DFT results

HgPb2 (I4/mcm) was studied in PBE, where its average volume per atom equals 30 Å³/atom.

Within MACE-MPA-0 (machine-learned potential), antifluorite lithium sulfide (Fm-3m, No. 225) (remark: without LO-TO splitting) is found to have a top zone-centre optical mode of 350 1/cm. In the lab, it shows a highest zone-centre phonon of 373 cm⁻¹ (powder, Raman spectroscopy).

Zn2AsBr (R3m) was studied in PBE+rVV10L, where its ΔH_f equals -0.4 eV/atom.

Within LDA, cubic VCoSi (F-43m, No. 216) is found to have an average volume per atom of 13 Å³/atom. As measured, VCoSi (Pnma) has a volume of 12.23 Å³/atom (293 K, diffraction).

antiperovskite Cr3PtN (ferromagnetically ordered) was studied in WC, where its density of electronic states g(E) within roughly 0.4 eV on either side of the Fermi level equals 1.306 states/eV per atom, its spin polarization P close to the Fermi level equals 1.14 % and its maximum spin magnetic moment on a single atom equals 0.150 μ_B.

orthorhombic Mo3ReS8 (Pmm2, No. 25) (-3% (010) biaxial strain, out-of-plane dimension fixed) was studied in LDA, where its density of electronic states g(E) within roughly 0.4 eV on either side of the Fermi level equals 0.226 states/eV per atom.

TiSn2SSe5 (P3m1) was studied in PBE+D3(BJ), where its average volume per atom equals 23 Å³/atom.

monoclinic TiVO4 (Cm, No. 8) was studied in PBEsol+U, where its theoretical energy band gap equals 1.2 eV.

Within mBJ, Mg2SnGeN4 (Pc) (+1.5% biaxial strain in the (100) plane) is found to have a m_h* (harmonic average over directions) of 0.753 mₑ.

Within MS2, orthorhombic CuBiOCl2 (Cmcm, No. 63) is found to have a theoretical energy band gap of 0.2 eV.

Within PBEsol, rhombohedral Ga5P2As3 (R3m, No. 160) is found to have an average volume per atom of 22 Å³/atom.

zinc-blende tin carbide (F-43m, No. 216) was studied in PBE, where its theoretical energy band gap equals 0.8 eV.

Within PBE+U, NaCoF3 (Cmcm) is found to have a maximum spin magnetic moment on a single atom of 2.708 μ_B. Experimentally, NaCoF3 (Pnma) has an ordered moment of 3.4 μB (for Co, 4.2 K).

Within PBE, rock-salt ZrN (Fm-3m) (remark: without LO-TO splitting) is found to have a top zone-centre optical mode of 476 1/cm.

Within PBE, orthorhombic LaNiHgSi (Cmmm, No. 65) (biaxially strained by -1% in the (001) plane) is found to have a density of electronic states g(E) within roughly 0.2 eV on either side of the Fermi level of 0.669 states/eV per atom, a strain energy E_s of 2.007 meV/atom and an average of the two in-plane principal stresses (tension taken as positive) of -1.599 GPa.

orthorhombic WC (tungsten carbide) (Cmcm, No. 63) (fixed WB cell) was studied in PBEsol, where its average nearest-neighbor distance ⟨d_NN⟩ equals 2.042 Å and its average C-site bond length (2 nearest neighbors) equals 2.124 Å.

monoclinic AuSi2Sb2 (C2/c, No. 15) was studied in r2SCAN, where its theoretical energy band gap equals 0.0 eV.

Within PET-OMat-S (machine-learned potential), tetragonal GaAl6Sb7 (I-4m2, No. 119) is found to have a Voigt–Reuss–Hill shear modulus of 28.32 GPa, an aggregate Young's modulus Y (VRH) of 71.17 GPa, a stiffness matrix element C11 of 91.55 GPa, a stiffness matrix element C12 of 19.06 GPa, a stiffness matrix element C13 of 35.72 GPa and a stiffness matrix element C33 of 74.56 GPa.

A 2D slab of SbVTe4 (uniaxially strained in-plane by +3%, normal to a shortest lattice vector, remaining dimensions unchanged) was studied in PBEsol, where its density of electronic states g(E) within roughly 0.2 eV on either side of the Fermi level equals 0.531 states/eV per atom, its spin polarization P close to the Fermi level equals 36.94 % and its maximum spin magnetic moment on a single atom equals 1.184 μ_B.

Ge3Si (C2/m) (+3% uniaxial strain along [001]) was studied in Tersoff (force field), where its average volume per atom equals 22 Å³/atom.

Within MACE-MPA-0 (machine-learned potential), cubic Ca (calcium) (Fm-3m, No. 225) (under 8 GPa pressure) is found to have a Voigt–Reuss–Hill shear modulus of 11.23 GPa, an aggregate Young's modulus Y (VRH) of 30.80 GPa, a stiffness matrix element C11 of 42.67 GPa, a stiffness matrix element C12 of 38.53 GPa and a stiffness matrix element C44 of 28.27 GPa. As measured, Ca (α (A1), Fm-3m) at ambient pressure has a shear modulus of 7.9 GPa (298 K). As measured, Ca (α (Cu type, fcc), Fm-3m) at ambient pressure has a Young's modulus of 19.6 GPa (348 K).

B2 NiZr was studied in EAM (force field), where its average volume per atom equals 16 Å³/atom. In experiments on NiZr (Cmcm), the volume is 16.65 Å³/atom (diffraction).

Au4C3 (R-3m) was studied in PBE+D3(BJ), where its density of electronic states g(E) within roughly 0.2 eV on either side of the Fermi level equals 0.424 states/eV per atom.

Within HSE06@PBE, rhombohedral Zn4Sn2SiGeO12 (R3, No. 146) (under 2.5 GPa pressure) is found to have a theoretical energy band gap of 3.4 eV.